Crystal & Space group & System & lab value & Theory & Remark & Result \\
\hline
K2LiAlH6 & R-3m & - & - & mBJ & - & calculated widest band gap in the vicinity of the Fermi level 5.012 eV; calculated E_LUMO − E_HOMO 5.012 eV \\
ordered Hf0.25Ti0.75O2 & Cmmm & neutral Hf antisite on the Ti site (site 1 of 2), 24-atom host supercell & - & r2SCANh & - & calculated widest band gap in the vicinity of the Fermi level 3.459 eV; calculated E_LUMO − E_HOMO 3.459 eV \\
TlI & Cmcm & Se substituting for I, 1 in 12 & undoped TlI (Cmcm): band gap = 2.87 eV (single crystal, 2 K, polarised reflectance) & rVV10 & - & calculated widest band gap in the vicinity of the Fermi level 1.538 eV; calculated E_LUMO − E_HOMO 0.000 eV \\
willemite-II N4Si3 & - & Al at the Si position, 1/12 substitution & undoped N4Si3 (amorphous): band gap = 5.0 eV (approximate value) & LDA & - & calculated widest band gap in the vicinity of the Fermi level 3.873 eV; calculated E_LUMO − E_HOMO 0.000 eV \\
Y2TaNbO8 & P2 & N substituting for O (site 3 of 4), 12.5% N & - & mBJ & doubtful & calculated widest band gap in the vicinity of the Fermi level 2.255 eV \\
SiGe & P-6m2 & B substituting for Si (next to 4 Si), 1 in 16 & Si0.5Ge0.5 (alloy, amorphous): optical gap = 1.43 eV (film, hydrogenated a-Si,Ge:H, about 50 at.% Ge, magnetron sputtered, Tauc plot) & BLYP & - & calculated widest band gap in the vicinity of the Fermi level 0.265 eV; calculated E_LUMO − E_HOMO 0.000 eV \\
ordered Hf0.75Zr0.25O2 & Amm2 & neutral Hf vacancy (site 1 of 2), 24-atom host supercell & - & PBE0@PBE & - & calculated widest band gap in the vicinity of the Fermi level 3.365 eV; calculated E_LUMO − E_HOMO 2.117 eV; total spin magnetic moment of the cell 4 μB; highest spin moment of any atom 0.414 μB \\
N2O6Zn & Pa-3 & Au at the Zn position, 1/4 substitution & - & HSE06@PBE & doubtful & calculated widest band gap in the vicinity of the Fermi level 2.274 eV \\
rutile F2Mg & - & Ag at the Mg position, +1.5% biaxial strain in the (001) plane, 1/8 doping & undoped F2Mg (P42/mnm): band gap = 12.0 eV & AM05 & - & calculated widest band gap in the vicinity of the Fermi level 4.250 eV; calculated E_LUMO − E_HOMO 0.000 eV \\
Al2GaIn2P5 & Cm & - & - & HSE06@PBE & - & calculated widest band gap in the vicinity of the Fermi level 2.135 eV; calculated E_LUMO − E_HOMO 2.135 eV \\
ordered Ge0.5Si0.5O2 & Cmmm & - & - & HSEsol & - & calculated widest band gap in the vicinity of the Fermi level 5.072 eV; calculated E_LUMO − E_HOMO 5.072 eV \\
α-PbO2-type O2Ti & - & neutral interstitial H, 24-atom host supercell & O2Ti (Pbcn): band gap = 3.18 eV (powder, nanostructure, valence-loss EELS and UV-VIS diffuse reflectance) & PBE & - & calculated widest band gap in the vicinity of the Fermi level 2.650 eV; calculated E_LUMO − E_HOMO 0.000 eV \\
ordered MgSe0.25Te0.75 & P-4m2 & - & - & HSE06@PBE & - & calculated widest band gap in the vicinity of the Fermi level 3.032 eV; calculated E_LUMO − E_HOMO 3.032 eV \\
SnSiO4 & Pc & - & - & HSE06 & - & calculated widest band gap in the vicinity of the Fermi level 4.669 eV; calculated E_LUMO − E_HOMO 4.669 eV \\
As2GeK2 & Ibam & neutral interstitial Li, 30-atom host supercell & - & r2SCAN & - & calculated widest band gap in the vicinity of the Fermi level 0.935 eV; calculated E_LUMO − E_HOMO 0.000 eV \\
SnGe2N4 & Imma & - & - & PBE+D3 & - & calculated widest band gap in the vicinity of the Fermi level 0.460 eV; calculated E_LUMO − E_HOMO 0.460 eV \\